LDA run on 2H-CuAlO2 (P63/mmc), Pb substituting for Al, 12.5% Pb (remark: doubtful) finished: computed widest band gap in the vicinity of the Fermi level = 0.465 eV
PBE0 run on InSbF6 (C2/m), Ti substituting for In, 1 in 4 (remark: doubtful: it relaxed to a cell whose proportions differ from the given one's by over 8%) finished: computed widest band gap in the vicinity of the Fermi level = 3.061 eV, computed energy gap between occupied and unoccupied states = 3.061 eV, total spin magnetic moment of the cell = 1 μB, largest local spin magnetic moment μ_spin = 0.773 μB
HSE run on rhombohedral Br6 Cs1 In2 La1 (#146), neutral Cs_i center, 30-atom cell finished: computed widest band gap in the vicinity of the Fermi level = 2.186 eV, computed energy gap between occupied and unoccupied states = 0.941 eV, total spin magnetic moment of the cell = 1 μB, largest local spin magnetic moment μ_spin = 0.232 μB
HSE run on InGaN2 (Cm) finished: computed widest band gap in the vicinity of the Fermi level = 1.604 eV, computed energy gap between occupied and unoccupied states = 1.604 eV; vs expt.: In0.5Ga0.5N (alloy, wurtzite, P63mc): band gap 1.75 eV (film, 295 K, optical absorption)
HSE run on monoclinic Ge3 Se1 Sn1 Te3 (#8) finished: computed widest band gap in the vicinity of the Fermi level = 0.506 eV, computed energy gap between occupied and unoccupied states = 0.506 eV
HSE run on La2NiPtO6 (C2/m), neutral Pt-on-La antisite, 30-atom cell (remark: not the ground state; doubtful) finished: computed widest band gap in the vicinity of the Fermi level = 1.789 eV, computed energy gap between occupied and unoccupied states = 1.789 eV, total spin magnetic moment of the cell = 7 μB
r2SCANh run on tetragonal Ag1 In3 P2 Se2 (#115), Tl_In center (next to 4 P), 1 in 12 finished: computed widest band gap in the vicinity of the Fermi level = 0.894 eV, computed energy gap between occupied and unoccupied states = 0.894 eV
HSE06+D3(BJ) run on monoclinic Hf3 Pt1 S8 (#12), Bi_S center (site 3 of 4), 1 in 24 (remark: doubtful: a hybrid seldom loses a moment, so this one has probably kept a false state from its start) finished: computed widest band gap in the vicinity of the Fermi level = 0.531 eV, computed energy gap between occupied and unoccupied states = 0.000 eV, total spin magnetic moment of the cell = 0.000 μB, largest local spin magnetic moment μ_spin = 0.000 μB
HSE run on rhombohedral Ba2 La1 O6 Ta1 (#148), Y_Ba center, 12.5% Y finished: computed widest band gap in the vicinity of the Fermi level = 4.942 eV, computed energy gap between occupied and unoccupied states = 0.000 eV
GGA-PBEsol run on monoclinic Bi1 Hf2 Na1 O6 (#12), vanadium replacing hafnium, 1 in 6 (remark: doubtful) finished: computed widest band gap in the vicinity of the Fermi level = 2.008 eV
GW (G0W0 from HSE06) run on monoclinic Bi2 I1 In1 Se4 (#12), neutral Va_Se center (next to 2 Bi and 1 In), 24-atom cell finished: computed widest band gap in the vicinity of the Fermi level = 1.594 eV, computed energy gap between occupied and unoccupied states = 1.594 eV
HSE run on wurtz-stannite Cu2HgSiS4 finished: computed widest band gap in the vicinity of the Fermi level = 1.660 eV, computed energy gap between occupied and unoccupied states = 1.660 eV
HSE run on Pt4S3Se4Te (Cm), neutral Se-on-S antisite (site 1 of 3), 24-atom cell finished: computed widest band gap in the vicinity of the Fermi level = 0.204 eV, computed energy gap between occupied and unoccupied states = 0.204 eV
r2SCAN+D3(BJ) run on thortveitite-type scandium pyrogermanate, C_Ge center, 1 in 6 finished: computed widest band gap in the vicinity of the Fermi level = 4.513 eV, computed energy gap between occupied and unoccupied states = 4.513 eV
GGA-PBEsol run on monoclinic Cd2 Mg3 O8 Zn3 (#8), neutral Va_Zn center (site 3 of 3), 32-atom cell finished: computed widest band gap in the vicinity of the Fermi level = 0.652 eV, computed energy gap between occupied and unoccupied states = 0.000 eV
HISS run on trigonal Na3InCl6, S_Cl center, 1 in 24 finished: computed widest band gap in the vicinity of the Fermi level = 2.990 eV, computed energy gap between occupied and unoccupied states = 2.990 eV, total spin magnetic moment of the cell = 1 μB, largest local spin magnetic moment μ_spin = 0.706 μB